DFT results

We ran hybrid DFT (HSE06) on ordered Ta0.5Nb0.5O2 (I4_1md) and found that its volume is 11.7 Å³/atom.
We ran DFT (r2SCAN) on Ba4TiSn3O12 (P4/mmm) and found that its volume is 13.8 Å³/atom.
We ran DFT (r2SCAN) on HfPtAu (P4/nmm) and found that its volume is 17.8 Å³/atom.
We ran DFT (r2SCAN) on Ti3VC4 (R-3m) and found that its volume is 9.8 Å³/atom.
We ran DFT (r2SCAN) on AgAlTeS (I2_12_12_1) and found that its volume is 25.6 Å³/atom.
When BaZn(CO3)F2 (P6_3/m) is calculated with DFT (r2SCAN), the volume is 12.5 Å³/atom. In experiments on BaZn(CO3)F2 (P63/m), the volume is 12.56 Å³/atom (diffraction).
When CsNd3Se4 (P63/mmc) is calculated with r2SCAN+rVV10, the volume is 30.0 Å³/atom.
When Ba3CoO5 (I4/mcm) is calculated with DFT (r2SCAN), the volume is 17.2 Å³/atom.